Crystal; Symmetry; Case; Method; Result; experiment
Ti₂W; P-3m1; -; r2SCAN meta-GGA; "mass density 9.48 g/cm3; formation energy with respect to competing phases 47 meV per atom; electronic DOS g(EF) 1.02 per eV per atom"; -
CdAlSbTe; Pmn2₁; -; rev-vdW-DF2; mean atomic volume 32.1 A^3/atom; -
Ca₂CdAs₂; Cmc2₁; -; HSE06 hybrid DFT; calculated energy gap 1.62 eV; band gap = 1.0 eV (UV/vis absorption)
La3B2N4; Immm; (121) surface; r2SCAN meta-GGA; surface energy γ 1.10 J/m2; -